First-principles data

We ran r2SCAN+rVV10 on Hg7Cd4PdTe8S4 in P1 and found that its bulk modulus is 47 GPa.

We ran HSE on RbPt2S3 in R-3m, no. 166 and found that its calculated least direct gap is 2.25 eV, its calculated band gap with spin-orbit coupling is 2.14 eV, its density is 6.42 g/cm³ and its energy above competing phases is -57 meV/atom.

When K2AsH (110) in Cmcm, no. 63 is calculated with r²SCAN, the surface energy is 0.22 J/m2.

We ran r2SCAN, against HSE06's band edges on a potassium vacancy (V_K) in rhombohedral potassium metaniobate in R3m, no. 160 and found that its defect's donor level, below the conduction-band bottom is 2.95 eV, its defect's acceptor level, above the valence-band top is 0.73 eV and its defect's deepest level, from the nearer band edge is 0.73 eV.

We ran HSEsol on LiCu7In8Te16 in I-4, no. 82 and found that its calculated band gap is 1.18 eV.

We ran r2SCAN+U on orthorhombic lanthanum iron oxide and found that its bulk modulus is 176 GPa. Experiment gives it a bulk modulus of 175 GPa (powder, 110 K, high-pressure neutron diffraction to 6.4 GPa).

We ran r²SCAN on Mg6Cu2In (0001) in P-62m, no. 189 (remark: perhaps lowered by a distortion) and found that its surface energy is 0.70 J/m2.

We ran HSE on NbVO5 in P4/nmm, no. 129 and found that its calculated least direct gap is 3.08 eV.

When MgZr2Cu (001) in P4mm, no. 99 is calculated with the study of adsorption in HSE06+D4 (starting from r2SCAN's structures), the adsorption energy of H by HSE06+D4 is -0.55 eV, the adsorption energy of S by HSE06+D4 is -2.97 eV and the adsorption energy of H less that of S by HSE06+D4 is 2.42 eV.

When ordered YTe0.5Se0.5 in R3m, no. 160 is calculated with r²SCAN, the calculated band gap is 0.00 eV.

When Ba3SnO5 in Amm2 is calculated with HSE, the calculated band gap is 4.08 eV.

When HfZr4N6 in Cmcm, no. 63 is calculated with r²SCAN, the volume is 12.2 Å³/atom.

We ran r²SCAN on Sr7Zn2S8 in R-3m (no spin) and found that its volume is 26.2 Å³/atom.

When K3As2Te4 in P21/c, no. 14 is calculated with r2SCAN, harmonic, the lowest optical phonon at Γ (negative if imaginary) by r2SCAN is 19 cm⁻¹, the highest phonon at Γ without the LO shift by r2SCAN is 250 cm⁻¹, the lowest phonon among the waves that double the cell (negative if imaginary) by r2SCAN is 13 cm⁻¹, the most imaginary phonon (negative, or 0 if there is none) by r2SCAN is 0 cm⁻¹, the top of the phonon spectrum by r2SCAN is 250 cm⁻¹ and the mean phonon frequency by r2SCAN is 99 cm⁻¹.

When Ta5Nb5Mo2 in C2/m is calculated with RPBE, the adsorption energy of N by RPBE is -2.52 eV.

When K4SCl2 in I41/amd is calculated with r2SCAN+rVV10, the volume is 31.9 Å³/atom.

When InGa2N3 in Cmc21 is calculated with r2SCANh, the volume is 12.5 Å³/atom.

We ran r²SCAN on Ca3Ga3Si2 in Cmcm and found that its net moment is 0.00 μB/atom.

When Ti6N5 in C2/m is calculated with r²SCAN, the bulk modulus is 247 GPa.

We ran r²SCAN on Co7Ni3 in Amm2, no. 38 and found that its mean energy of a set of vacancies is 1.82 eV.

We ran r²SCAN on CaCu4P2 in R-3m, no. 166 and found that its bulk modulus is 101 GPa.

When Sr2CuSi in R3m, no. 160 is calculated with r2SCAN+rVV10, the density is 3.53 g/cm³, the energy above competing phases is 19 meV/atom, the cohesive energy is 3.55 eV/atom and the states at Fermi level is 0.71 per eV per atom.

We ran r2SCAN+rVV10 on La2Ni2Ir in Immm, no. 71 and found that its bulk modulus is 105 GPa.

When Y2MnCo2 in Immm is calculated with r²SCAN, the bulk modulus is 82 GPa.

We ran GGA-PBEsol on a neutral magnesium vacancy (V_Mg) in Mg3Au6In in P21/m, no. 11 and found that its change of the net moment by a vacancy is 0.00 μB.

When a dilute W solute in CsCl-type ruthenium monosilicide in Pm-3m, no. 221 is calculated with GGA-PBEsol, the heat of solution of W is 0.72 eV, the heat of solution of W at saturation is 0.80 eV and the change of volume by one atom of W is 2.4 Å³.

When ruthenium on the silver site (Ru_Ag) in Ag2CdSiTeS3 in Cm, no. 8 is calculated with the study of a defect (r2SCAN, against HSE06's band edges), the defect's formation energy in mid-gap, under the growth that favours it is 2.56 eV.

When diyttrium trisulfate in R-3c, no. 167 is calculated with r²SCAN, the calculated band gap is 6.58 eV.

When FePd4 in I4/m, no. 87 is calculated with r²SCAN, the energy of the cheapest swap of two unlike atoms is -0.11 eV.

We ran r2SCAN+rVV10 on Cu2Ni3Se8 in R-3m and found that its volume is 18.4 Å³/atom.

When Al7BN8 in Cm is calculated with r2SCAN+rVV10, the net moment is 0.00 μB/atom.

When barium gallate in P21/c, no. 14 is calculated with HSE, the calculated band gap is 5.03 eV.